Calculated properties

With PBEsol, we obtain for AlNaSbH in P6_3mc a bulk modulus of 29 GPa.

Calculations on SrPd2As2 in I4/mmm with PBEsol yield a formation energy of -0.8 eV/atom.

With r²SCAN, we obtain for SiS2 (silicon disulfide) in P3_221 a calculated band gap of 2.9 eV.

Calculations on Ga2InPSb2 in P3m1 (on the lattice of InGa2PAs2) with LDA yield a density of states within about 0.2 eV of the Fermi level of 0.128 states/eV per atom.

With RS-DDH, we obtain for Al5NP4 in I-4 a calculated band gap of 2.3 eV.

Calculations on Cd2ZnSe3 (cadmium zinc selenide) in Cc with r²SCAN (remark: doubtful) yield a mean electronic relative permittivity of 6.553 and a long-wavelength refractive index (mean over directions) of 2.560.

Calculations on YLuNb2O8 (yttrium lutetium niobium oxide) in Cm with MACE-MPA-0 (machine-learned potential) (remark: without LO-TO splitting) yield a highest zone-center phonon frequency of 836 cm-1.

Calculations on NbMo2 intermetallic in Cmme with PET-OMat-S (machine-learned potential) yield a lowest optical phonon at the zone centre (negative if imaginary) of 68.18 cm⁻¹.

Calculations on Zn2CsBO3Cl2 in R32 with MS1 yield a formation energy of -1.9 eV/atom.

Calculations on Al4PAs3 in Amm2 with SCAN0 yield a calculated band gap of 2.8 eV.

With LDA, we obtain for NaMoTl2F6 (sodium molybdenum thallium fluoride) in Fm-3m (+2% biaxial strain in the (111) plane) a net magnetic moment of 0.3 μB/atom.

With PBEsol, we obtain for NiAl3 (nickel trialuminide) in Cmcm an electron-phonon coupling constant λ of 0.279 and an electrons' mean free path at 300 K of 15.43 nm.

Calculations on In4AlAs2Sb3 in Cm with r²SCAN yield a highest zone-centre vibration of the computed cell of 307.4 cm⁻¹.

Calculations on InAl3N2Sb2 in R3m with r²SCAN yield a formation energy of -0.1 eV/atom.

With rVV10, we obtain for MgGaPd2 in Fm-3m a formation energy of -0.7 eV/atom.

With Tersoff (force field), we obtain for Si3C in Imm2 (-4.5% biaxial strain in the (001) plane) an energy relative to the unstrained cell of 57.80 meV/atom and a mean in-plane stress, positive in tension of -14.51 GPa.

With PET-OMAD-S (machine-learned potential), we obtain for Ga2InNAs2 in Imm2 a volume of 20 Å³/atom.

Calculations on YSeCl in F-43m (on the lattice of LaSeCl) with DD-r²SCANH yield an onset of strong absorption (10 per μm) of 4.459 eV, a reflectance at 589 nm of 15.02 %, a refractive index at 589 nm of 2.265, an extinction coefficient at 589 nm of 0.000, a refractive index at 193 nm of 2.028 and an extinction coefficient at 193 nm of 2.018.

In the lab, TaPt (phase not stated) shows a band gap of 0 eV (a metal, no gap). With PBEsol, we obtain for TaPt intermetallic in P4/mmm a calculated band gap of 0.0 eV.

Calculations on Al2SnTe (aluminum tin telluride) in I-42d with r²SCAN yield a lowest optical phonon at the zone centre (negative if imaginary) of 63.50 cm⁻¹, a mean lattice thermal conductivity at 300 K of 19.17 W/(m K), a lattice thermal conductivity across the c axis at 300 K of 19.82 W/(m K), a lattice thermal conductivity along the c axis at 300 K of 17.87 W/(m K) and a mean lattice thermal conductivity at 300 K with a single isotope of each element of 20.52 W/(m K).

In experiments on SrHfO3 (Pnma), the band gap is 6.1 eV (film, spectroscopic ellipsometry). With DD-r²SCANH, we obtain for SrHfO3 in Cmcm (on the lattice of SrPtO3) a calculated smallest direct gap of 5.857 eV.

With HSEsol, we obtain for Mg3Hg2Te5 (magnesium mercury telluride) in R3m a volume of 33 Å³/atom.

With SevenNet-0 (machine-learned potential), we obtain for 2H-barium nickelate (-2% uniaxial strain along [0001]) an energy relative to the unstrained cell of 3.034 meV/atom and a uniaxial stress, positive in tension of -3.556 GPa.

With PET-OMAD-S (machine-learned potential), we obtain for Sn4Sr2SbAs3 in Cm a bulk modulus of 41 GPa.